Benchmark for K2La2Ti3O10 (I4/mmm)

Band gap. Calculations give 2.51 eV with r2SCAN, 2.08 eV with PBE, 2.67 eV with r2SCAN+U+rVV10, 2.96 eV with TASK, 2.50 eV with r2SCAN+rVV10 and 3.58 eV with HSE06. Measurements give 3.58 eV (powder).

Lattice constant c. Calculations give 30.05 Å with PBE. Measurements give 29.824 Å (Ruddlesden-Popper type).

Lattice constant a. Calculations give 3.908 Å with PBE. Measurements give 3.877 Å (Ruddlesden-Popper type).

Highest zone-center phonon (calculated without LO-TO splitting). Calculations give 876 cm⁻¹ with r2SCAN. Experiment gives 875 cm⁻¹ (powder, FT-Raman spectroscopy).